First-principles data

formula, space group, case, theory, remark, result, experiment
tetragonal LiFeAs, No. 129, "gallium substitutional on lithium, 12.5% Ga-doped", DFT-PBEsol, -, lattice parameter a 3.771 Å; lattice parameter c 5.911 Å; ⟨d⟩ from the doped site to its 9 NNs 2.663 Å; ΔV_atom/V_atom -0.437 %, -
monoclinic ZrGe2Si3N8, No. 12, -, DFT-PBE, -, avg. distance from Ge to its 6 NNs 2.039 Å; avg. distance from Zr to its 6 NNs 2.124 Å, -
vacancy-ordered double perovskite Rb2PtI6, -, -, TPSS, -, calculated width of the largest electronic gap close to EF 0.690 eV; calculated HOMO-LUMO energy gap ΔEHL 0.690 eV, band gap 1.33 eV (powder)
orthorhombic Nb2WMoSe8, No. 25, "neutral vacancy on the niobium sublattice (site 1 of 2), 24 atoms/cell", r2SCAN+D3(BJ), -, average outward relaxation of the first-neighbor shell around the defect 0.054 Å; largest host-atom relaxation distance 0.540 Å, -
anatase-type ZrO2 (001) surface, No. 141, 10.7 Å thick layer, HSE06@PBE, -, IP 7.15 eV, -
ε-Ag3Sn (100) surface, -, 4.9 Å thick layer, r2SCAN+rVV10, doubtful: it includes the strain energy of another functional's geometry, γ_surf 0.93 J/m2, -
Mo3CrN4, P-3m1, "In substituting for Cr, 1 in 4", DFT-PBEsol, -, DOS near EF (about ±0.4 eV) 0.503 states/eV per atom; electron spin polarization in an energy window around EF 6.46 %; net spin magnetic moment per cell 3.39 Bohr magnetons; highest spin magnetic moment among all atomic sites 1.079 Bohr magnetons, -
tetragonal NbP (110) surface, No. 109, 3.5 Å thick layer, DFT-PBE, doubtful: it includes the strain energy of another functional's geometry, γ_surf 2.14 J/m2, -
tetragonal Ta2NbC3 (001) surface, No. 139, 6.7 Å thick layer, DFT-PBEsol, -, WF 3.58 eV, -
orthorhombic FeSe2, -, "neutral antisite selenium on the iron sublattice, 24 atoms/cell", DFT (r2SCAN), -, average outward relaxation of the first-neighbor shell around the defect 0.208 Å; largest host-atom relaxation distance 0.234 Å, -
monoclinic W3S4Se2, No. 8, -, PBE+D3(BJ), -, average interlayer distance d 6.178 Å, -
orthorhombic W2GeSi3, No. 38, -, DFT-PBE, -, DOS near EF (about ±0.4 eV) 0.175 states/eV per atom, -
stishovite (SiO2), -, "(001) face, 6.7 Å thick layer", DFT-PBE, -, IP 6.81 eV, SiO2 (amorphous): ionisation energy 9.4 eV
monoclinic Hf2Se3Te, No. 11, "neutral oxygen interstitial defect, 24 atoms/cell", PBE+D3(BJ), -, calculated HOMO-LUMO energy gap ΔEHL 0.000 eV, -
BAs, -, "(110) film, about 14 Å thick, with P for the outermost As", DFT-PBEsol, -, calculated bandgap 0.00 eV, -
ilmenite CdTiO3 (10-11) surface, -, 13.0 Å thick layer, DFT-PBEsol, -, IP 6.26 eV, -
NiCdSb4, P21/c, "(001) surface, 6.6 Å film", DFT-PBE, doubtful, DOS near EF (about ±0.2 eV) 0.516 states/eV per atom, -
trigonal TiCoNiSi6, No. 156, "neutral antisite nickel on the cobalt sublattice, 36-atom supercell, referenced to the pure elements", DFT-PBEsol, -, defect formation enthalpy ΔHf 0.34 eV, -
InN, F-43m, "(110) surface, 3.5 Å film", DFT-PBEsol, -, IP 5.53 eV, -
In, -, "(111) slab, ~9 Å thick", revPBE, doubtful, total DOS at the Fermi energy 0.293 states/eV per atom, -
GeSc2SeTe3, Imm2, "(010) surface, 5.8 Å film", DFT-PBEsol, -, IP 4.68 eV, -
tetragonal HfZrGeSnO8, No. 82, -, HSE06@PBE, -, calculated width of the largest electronic gap close to EF 5.302 eV; calculated HOMO-LUMO energy gap ΔEHL 5.302 eV, -
Ta3SbO10, Pmm2, "F substituting for O (site 10 of 10), 10% F", DFT-PBEsol, -, lattice parameter a 3.878 Å; lattice constant b 3.905 Å; lattice parameter c 13.39 Å; ⟨d⟩ from the doped site to its 2 NNs 1.961 Å; ΔV_atom/V_atom 4.799 %, -
chalcopyrite AgInS2 (110) surface, -, 4.1 Å thick layer, PBEsol+D3, doubtful: it includes the strain energy of another functional's geometry, γ_surf 0.59 J/m2, -
trigonal VSe2, No. 164, "2D form, 1-layer slab", vdW-DF-cx, not the ground state, DOS near EF (about ±0.2 eV) 0.654 states/eV per atom; electron spin polarization in an energy window around EF -10.73 %; highest spin magnetic moment among all atomic sites 0.428 Bohr magnetons, -
trigonal TiPtSe2Te2, No. 156, -, rVV10+SOC, doubtful: it includes the strain energy of another functional's geometry, ΔEf -0.52 eV/atom, -
monoclinic AlNi, No. 12, -, vdW-DF-C09, -, DOS near EF (about ±0.4 eV) 0.445 states/eV per atom, -
vacancy-ordered double perovskite Cs2SnCl6 (110) surface, -, 11.0 Å thick layer, HSE06@PBE, -, CBM depth below vacuum 4.10 eV, -
NbWS4, P-6m2, "Sc substituting for Nb, 1 in 4", MACE-MPA-0 (machine-learned potential), doubtful: it includes the strain energy of another functional's geometry, substitutional energy -0.03 eV, -
triclinic Ta4Nb2CN2, No. 1, -, MACE-MPA-0 (machine-learned potential), -, mean atomic volume 13.8 A^3/atom, -
monoclinic IrCoGeSi (100) surface, No. 4, 14.1 Å thick layer, revPBE, -, WF 4.53 eV, -
Co, -, "(111) film, about 8 Å thick", DFT (LDA), -, net spin moment 1.65 μB per atom, -